Calculated properties

With PBEsol, we obtain for Al6P2As3Sb [P3m1] (remark: doubtful) a mean electron effective mass of 0.39 electron masses. With MACE-MPA-0 (machine-learned potential), we obtain for monoclinic In3AlPAsSb2 [Cm] a longitudinal speed of sound in a polycrystal of 3.860 km/s, a transverse speed of sound in a polycrystal of 1.980 km/s and an elastic Debye temperature of 212.4 K. Calculations on triclinic In2MgSeSTe2 [P1] with r2SCAN yield a mean electronic relative permittivity of 6.412 and a long-wavelength refractive index (mean over directions) of 2.532. Calculations on cubic SnZnAgRu [F-43m] with OFR2 yield a formation energy of 0.12 eV per atom. With HSE12s, we obtain for rhombohedral Hf5Si [R32] (remark: without LO-TO splitting) a highest zone-center phonon frequency of 321 cm⁻¹. Calculations on tetragonal TaAlBa2O6 [P4/mmm] with MACE-MPA-0 (machine-learned potential) (remark: without LO-TO splitting) yield a highest zone-center phonon frequency of 657 cm⁻¹. In the lab, MnLaSi (P4/nmm) shows an ordered moment of 3.27 μB (for Mn, at 1.4 K, by neutron diffraction, on a polycrystal). With rVV10, we obtain for tetragonal MnLaSi [P4/nmm] a density of states within about 0.2 eV of the Fermi level of 0.765 states/eV per atom, a spin polarisation near the Fermi level of -63.58 % and a largest spin moment on one atom of 1.895 μB. Experiment gives unstrained AgInSe2 (I-42d) a volume of 27.27 Å³/atom (diffraction). Calculations on chalcopyrite AgInSe2 [I-42d] (-1.5% uniaxial strain along [110]) with PET-OMAD-S (machine-learned potential) yield a volume of 27.2 Å³ per atom. With PBEsol, we obtain for trigonal Ca2SrN2 [P-3m1] a static dielectric constant of 28.3. With HSE06, we obtain for tetragonal PbRb2F2Cl2 [I4/mmm] (on the lattice of Cs2PbF2Cl2) a calculated smallest direct gap of 4.629 eV. Calculations on Ru2NiCu [R-3m] with PBEsol yield a volume of 12.3 Å³ per atom. Calculations on Sc3RhIn2 [P4/mmm] with PBEsol+SOC yield a density of states within about 0.2 eV of the Fermi level of 0.648 states/eV per atom. With HSE06, we obtain for orthorhombic Ir5Re [Cmmm] (+3% biaxial strain in the (001) plane, other dimensions held) a density of states within about 0.2 eV of the Fermi level of 0.605 states/eV per atom, an energy relative to the unstrained cell of 67.26 meV/atom and a mean in-plane stress, positive in tension of 23.50 GPa. With PBEsol, we obtain for trigonal InPd9Sb2 [P-3m1] a volume of 15.7 Å³ per atom. Calculations on tetragonal Zn2Zr7HfMg2 [I4mm] (+3% uniaxial strain along [001], other dimensions held) with PBEsol (remark: without LO-TO splitting) yield a highest zone-center phonon frequency of 221 cm⁻¹. Calculations on LiTaF6 [C2/m] with HSE06 yield a calculated band gap of 8.51 eV. Calculations on Ti3GaB [Pm-3m] with r2SCAN yield a volume of 15.2 Å³ per atom. Calculations on monoclinic Ta2NiO6 [C2/m] with PBEsol yield a density of 8.035 g/cm³, a mean distance to the nearest neighbour of 1.877 Å, a lattice constant a of 9.769 Å, a lattice constant b of 3.723 Å, a lattice constant c of 6.495 Å and a β of the conventional cell of 115.3 °. With DD-r2SCANH, we obtain for monoclinic Sn7GeAs8Se8 [P2] a calculated band gap of 2.03 eV. Calculations on orthorhombic VHf3C4 [Pmmm] with r2SCAN-L (remark: doubtful: it includes the strain energy of another functional's geometry) yield a formation energy of -0.89 eV per atom. In the lab, unstrained Pd (Fm-3m) shows a volume of 14.71 Å³/atom (diffraction). Calculations on face-centered cubic Pd (+2.4% uniaxial strain along [110]) with GFN1-xTB (tight binding) yield a volume of 15.8 Å³ per atom. Calculations on Ga4As2BiP [I-4] (+1.6% biaxial strain in the (110) plane, other dimensions held) with GFN1-xTB (tight binding) (remark: without LO-TO splitting) yield a highest zone-center phonon frequency of 246 cm⁻¹. Calculations on La6MnZnN2 [I4/mmm] (+1.2% biaxial strain in the (110) plane) with MACE-MPA-0 (machine-learned potential) yield an energy relative to the unstrained cell of 1.848 meV/atom and a mean in-plane stress, positive in tension of 0.988 GPa. Calculations on tetragonal Al2ZnCuY [I4mm] with PBEsol yield an elastic constant C33 of 141.9 GPa, an elastic constant C44 of 62.10 GPa, a Drude plasma energy (mean over directions) of 5.688 eV, a Drude plasma energy (in the basal plane) of 5.762 eV, a Drude plasma energy (along c) of 5.538 eV and a resistivity times mean free path, ρλ (mean over directions) of 11.88 10⁻¹⁶ Ω m². With BLYP, we obtain for SrPdMg [P-6m2] a formation energy of -0.65 eV per atom. Calculations on rhombohedral TiZnLu2O6 [R-3] with r2SCAN+D3(BJ)-ATM yield a hole mass (harmonic mean over directions) of 1.053 m_e. Calculations on tetragonal Cr7Mn [I4/mmm] with r2SCAN (remark: doubtful; without LO-TO splitting) yield a highest zone-center phonon frequency of 291 cm⁻¹. Calculations on tetragonal AlPd2Hf [I4/mmm] with LDA (remark: doubtful: it includes the strain energy of another functional's geometry) yield an energy relative to the Fm-3m structure of 0.11 meV/atom. With r2SCAN, we obtain for monoclinic Nb2HfSc3P6 [C2/m] a mean distance from the Nb site to its 6 nearest neighbours of 2.574 Å. With HSE06, we obtain for tetragonal Ga2Cu2La [I4/mmm] a bulk modulus of 85 GPa. With vdW-DF3-opt1, we obtain for HfTa2 [P-6m2] (on the lattice of HfZr2) a density of states within about 0.2 eV of the Fermi level of 1.250 states/eV per atom and a mean Fermi velocity of 3.323 10⁵ m/s. Calculations on tetragonal W2SrBaO8 [I-4] with PBEsol yield a volume of 15.5 Å³ per atom.